In3GaAl3As7 (Imm2), neutral As vacancy (site 6 of 7), 28-atom cell, from the pure elements | SCAN+rVV10 (remark: doubtful: it includes the strain energy of another functional's geometry) | formation energy E_f 3.14 eV
ordered CdS0.4Se0.6(100) slab (Imm2), 6.3 Å thick | PET-MAD-S 1.6 (machine-learned potential) | surface formation energy 0.44 J m-2
Y3C (Immm) | r2SCAN-L | mean density of states in a window of roughly ±0.4 eV centred on E_F 1.093 states/eV per atom
Nb3WMo2 (Cmmm) | HSE06 | theoretical bandgap 0.00 eV
NaAlSe2(110) slab (I-42d), 11.7 Å thick | PBEsol+D3 | ionisation energy 5.45 eV
Co2Ni2Cu, (10-10) film, about 8 Å thick (on the ordered crystal's own axes), with Pd for the outermost Ni | PBEsol | mean distance to the closest neighbouring atom 2.393 Å | separation of the outermost nuclei along the surface normal 8.042 Å | nearest-neighbor distance between a substituted site and the rest of the film 2.498 Å
Mg3HfPd4(110) slab (P4/mmm), 11.5 Å thick | MS-PBEl (remark: doubtful: it includes the strain energy of another functional's geometry) | surface formation energy 1.26 J m-2
HfZrBi(100) slab (Pnma), 11.2 Å thick | HISS+SOC | theoretical bandgap 0.00 eV
WP2 (C2/m) | r2SCAN | lattice parameter a 8.483 Å | b-axis length 3.190 Å | c 7.475 Å | conventional-cell β 119.3 degrees [measured: a = 8.49, b = 3.162, c = 7.456 Å (alpha, monoclinic OsGe2-type, single crystal, single-crystal X-ray diffraction, on the paper's own axes)]
Ag4CuIn (Amm2) | PET-MAD-S 1.6 (machine-learned potential) | lowest zone-center optical phonon frequency (negative if imaginary) 51.60 cm^-1
MgNiSi (Pnma), (010) surface, 7.9 Å film | PBEsol | theoretical bandgap 0.00 eV
TiPt2CuAl2 (P2/m), Ag substituting for Pt (12-fold site), 1 in 12 | SOGGA | mean density of states in a window of roughly ±0.4 eV centred on E_F 0.477 states/eV per atom
ZrCd3(111) slab (Pm-3m), 12.5 Å thick | HSE03 | work function 3.63 eV
Hf3PtS8, free-standing 2D crystal | vdW-DF2 | theoretical widest gap in the density of states around E_F 1.273 eV | theoretical occupied-unoccupied gap 1.273 eV
SC16 GaAs, Sb-on-Ga substitution (Sb_Ga), sublattice concentration 1/32 | r2SCAN | substitution energy 1.35 eV
Hf3Zr4CN6 (P1), neutral N vacancy defect (Vac_N) (site 2 of 6), supercell size: 28 atoms, reference: pure elements | OFR2 (remark: doubtful: it includes the strain energy of another functional's geometry) | formation energy E_f 3.47 eV
Ba2IrCuO6 (I4/m), neutral Ba vacancy defect (Vac_Ba), supercell size: 30 atoms, reference: pure elements | PBEsol (remark: not the ground state; doubtful) | formation energy E_f 7.00 eV
ordered BiSbS1.5Te1.5 (P2/m), free-standing 2D crystal, 1-layer slab | HSE06+D3 | electron affinity (EA) 4.80 eV
ordered Ti2Sn0.5Si0.5N (P-6m2), O-on-N substitution (O_N), sublattice concentration 1/8 | HSE06 | mean density of states in a window of roughly ±0.4 eV centred on E_F 0.448 states/eV per atom
FeCoNi4(110) slab (Pmm2), 6.0 Å thick | r2SCAN | mean density of states in a window of roughly ±0.2 eV centred on E_F 0.866 states/eV per atom | maximum atom-resolved spin moment 3.190 μB
La2Ni2GeP (Amm2) | PBEsol | theoretical bandgap 0.00 eV
CsO4Br (I4_1/amd), neutral O vacancy defect (Vac_O), 24-atom host supercell | HSE06 | theoretical widest gap in the density of states around E_F 5.053 eV | theoretical occupied-unoccupied gap 5.053 eV
CaPt2GaSi (Cmme), Zn-on-Pt substitution (Zn_Pt) (5-fold site), sublattice concentration 1/12 | r2SCAN-L (remark: doubtful: the cells may differ in a second way, such as a distortion that only some of them made, so their differences needn't come from the stated change) | mean density of states in a window of roughly ±0.4 eV centred on E_F 0.424 states/eV per atom
YIrAsO (P4/nmm), Sn substituting for Ir, 1 in 8 | r2SCAN | mean density of states in a window of roughly ±0.4 eV centred on E_F 0.254 states/eV per atom
YCu4Ga8 (C2/m), neutral Ga antisite on the Cu site (Ga_Cu), 26-atom host supercell | r2SCAN | mean density of states in a window of roughly ±0.4 eV centred on E_F 0.279 states/eV per atom
ordered In0.875Al0.125P (Fmm2), neutral In vacancy defect (Vac_In) (site 3 of 3), 32-atom host supercell | r2SCAN | mean outward NN displacement Δr around the defect -0.217 Å | largest host-atom relaxation distance 0.247 Å
Mo3VS5Se3 (Pm) | r2SCAN+D3(BJ) | mean density of states in a window of roughly ±0.4 eV centred on E_F 0.319 states/eV per atom
cubic AlP | B3LYP+SOC | shear modulus (VRH average) 53.90 GPa | isotropic Young's modulus in the Voigt–Reuss–Hill (VRH) scheme 133.3 GPa | c11 134.7 GPa | c12 59.21 GPa | c44 68.41 GPa | ν (Hill average) 0.237
YRu6As4 (P-6m2), Ge-on-As substitution (Ge_As) (9-fold site), sublattice concentration 1/12 | HSE06 | mean density of states in a window of roughly ±0.4 eV centred on E_F 0.359 states/eV per atom
HgTlF6 (P-1), free-standing 2D crystal, 1-layer slab | LDA (remark: doubtful: the average over energy may be far from the value at the Fermi level itself, and can even change the other way) | mean density of states in a window of roughly ±0.2 eV centred on E_F 0.574 states/eV per atom
Sc4RhPd2Ga (R-3m), Ag-on-Pd substitution (Ag_Pd), sublattice concentration 1/8 | LDA | mean density of states in a window of roughly ±0.4 eV centred on E_F 0.659 states/eV per atom
La2Co7PtSi2 (C2/m) | PBEsol | heat of formation -0.41 eV per atom